| formula | symmetry | measured | functional | result |
|---|---|---|---|---|
| Bi1 Hg2 K12 Te5 | R-3m, rhombohedral | - | HSE06 | calculated direct gap E_g^dir 1.29 eV |
| Zr5Sn4O15 | P-1 | - | HSE06 | calculated direct gap E_g^dir 1.44 eV |
| O3 Sn1 Ti1 | R-3, rhombohedral | band gap 1.82 eV (powder, diffuse reflectance) | HSE06 | calculated direct gap E_g^dir 2.99 eV; calculated fundamental gap including spin–orbit effects 2.51 eV; density ρ 4.17 g/cm3; signed distance to the hull of all other phases (positive above) 7 meV/atom |
| As1 O8 Tl2 V1 | I-4, tetragonal | - | HSE06 | calculated direct gap E_g^dir 3.02 eV |
| N1 Si3 Th1 | P-3m1, trigonal | - | HSE06 | calculated direct gap E_g^dir 1.28 eV; calculated fundamental gap including spin–orbit effects 0.91 eV |
| Al1 Cu8 Gd1 Mg3 Se12 Si3 Te4 | Pm, monoclinic | - | HSE06 | calculated direct gap E_g^dir 1.19 eV |
| N2 Te1 Zr2 | C2/c, monoclinic | - | HSE06 | calculated direct gap E_g^dir 1.61 eV; calculated fundamental gap including spin–orbit effects 1.47 eV |
| LaYTeO6 | P212121 | - | HSE06 | calculated direct gap E_g^dir 5.22 eV |
| Ag1 Mo2 Na3 O8 | R-3m, rhombohedral | - | HSE06 | calculated direct gap E_g^dir 4.37 eV; calculated fundamental gap including spin–orbit effects 4.24 eV |
| K2AsP2 | Fmmm | - | HSE06 | calculated direct gap E_g^dir 1.14 eV; calculated fundamental gap including spin–orbit effects 1.14 eV |
| Lu1 O3 Y1 | P63/mmc, hexagonal | - | HSE06 | calculated direct gap E_g^dir 4.83 eV |
| Mg1 O2 Zn1 | Fd-3m, cubic | Mg1 O2 Zn1 (alloy, P63mc): band gap 4.5 eV (film) | HSE06 | calculated direct gap E_g^dir 4.68 eV |
| As1 Au1 Ba2 | Fm-3m, cubic | - | HSE06 | calculated direct gap E_g^dir 1.24 eV; calculated fundamental gap including spin–orbit effects 0.87 eV |
| CaFe3Ti4O12 | Im-3 | - | HSE06 | calculated direct gap E_g^dir 2.21 eV; density ρ 4.75 g/cm3; signed distance to the hull of all other phases (positive above) 33 meV/atom |
| Ag24 Al1 F48 Gd1 Rh6 | P1, triclinic | - | HSE06 | calculated direct gap E_g^dir 2.62 eV |
| In3 S2 Sc3 Se4 | P-3m1, trigonal | - | HSE06 | calculated direct gap E_g^dir 1.63 eV; calculated fundamental gap including spin–orbit effects 0.52 eV |
| SrCa3Se4 | Pm-3m | - | HSE06 | calculated direct gap E_g^dir 2.99 eV; calculated fundamental gap including spin–orbit effects 2.85 eV |
| LiGeTaO5 | P21/c | - | HSE06 | calculated direct gap E_g^dir 5.56 eV |
| Cu1 O5 Se1 Th2 Y1 | P4/nmm, tetragonal | - | HSE06 | calculated direct gap E_g^dir 2.53 eV; calculated fundamental gap including spin–orbit effects 2.45 eV |
| Na3 Se4 Ta1 | P-421c, tetragonal | - | HSE06 | calculated direct gap E_g^dir 2.44 eV; calculated fundamental gap including spin–orbit effects 2.36 eV |
| F2 O9 Pb2 Ti4 | C2/m, monoclinic | - | HSE06 | calculated direct gap E_g^dir 4.08 eV |
| Al4 As4 Te1 Zn1 | I-4, tetragonal | - | HSE06 | calculated direct gap E_g^dir 2.53 eV |
| KSnCl3 | Pna21 | - | r2SCAN+rVV10 | calculated direct gap E_g^dir 3.46 eV |
| Be3 N3 Sc1 | R-3, rhombohedral | - | HSE06 | calculated direct gap E_g^dir 3.85 eV |